crystal & symmetry & expt. & theory & theoretical least direct gap [eV] & theoretical band gap with spin-orbit coupling [eV] \\
\hline
rhombohedral As1 Cd1 Cs4 Sb1 & R3m, no. 160 & - & HSE & 1.44 & 1.17 \\
GeSe & Pmn21 & GeSe (Pnma): band gap = 1.0 eV (single crystal, optical absorption); GeSe (orthorhombic layered, Pnma): smallest direct gap = 1.21 eV (300 K, photoreflectance) & HSE & 0.85 & 0.75 \\